Computed values

ordered Mg$_{0.25}$Zn$_{0.75}$O (space group R3m, rhombohedral), (11$\bar{2}$0) surface plane, 6.4 Å thin film | PBE+D3(BJ) (remark: doubtful: it includes the strain energy of another functional's geometry) | surface energy 1.4 J m-2
chalcopyrite ZnGeAs2 (space group I-42d), neutral Zn vacancy, 32-atom cell | r2SCAN+D3(BJ) | calculated widest DOS gap near the Fermi level E$_F$ 0.467 eV | calculated electronic gap between occupied and empty levels 0.000 eV; vs measured: undoped ZnGeAs2 (chalcopyrite, I-42d): band gap = 1.15 eV (at Γ)
fcc Ir (space group Fm-3m), (111) surface, 6.7 Å film | PBE | calculated band-gap energy 0.0 eV; vs measured: bulk Ir (Fm-3m): band gap = 0 eV (a metal, no gap)
CaC2 (space group I4/mmm), (001) surface, 15.8 Å film | r2SCAN | electron affinity χ 4.5 eV
AgCoGaO3 (space group Pmn21), (100) surface, 6.0 Å film | PBE (remark: doubtful) | mean density of states in a window of roughly ±0.2 eV centred on E$_F$ 0.334 states/eV per atom
TaSbO5 (space group Pm), Sn substituting for Sb, 1 in 4 | PBE | a-axis length 3.906 angstrom | lattice parameter b 3.891 angstrom | length of lattice vector c 6.879 angstrom | mean dopant-site bond length (CN = 6) 2.063 angstrom | volumetric strain based on volume per atom 1.385 %
Ag (space group C2/m), (100) surface, 8.8 Å film | PBEsol (remark: doubtful: it includes the strain energy of another functional's geometry) | surface energy 1.2 J m-2; vs measured: Ag (Fm-3m): mean surface energy = 1.14 J/m² (crystal-vapour)
Co2NiSi6 (space group P-3m1), Fe substituting for Co, 1 in 8 | MACE-MPA-0 (machine-learned potential) | energy of substitution 0.6 eV
Cd$_3$ZnGe$_2$Si$_2$O$_{12}$ (space group P1, triclinic) | PBEsol | E$_f$ -1.7 eV atom⁻¹
PdTiSi$_2$ (space group P2$_1$/m, monoclinic), (010) surface plane, 3.5 Å thin film | PET-MAD-S 1.6 (machine-learned potential) | surface energy 1.3 J m-2
In$_3$P$_2$As (space group I4/mmm, tetragonal), Pb dopant on an In site (next to 4 As and 2 P), Pb doping level: 16.7% | PBEsol | mean density of states in a window of roughly ±0.4 eV centred on E$_F$ 0.476 states/eV per atom
Cu$_2$La (space group P6/mmm, hexagonal) | PBE+D4 (remark: doubtful: it includes the strain energy of another functional's geometry) | E$_f$ -0.1 eV atom⁻¹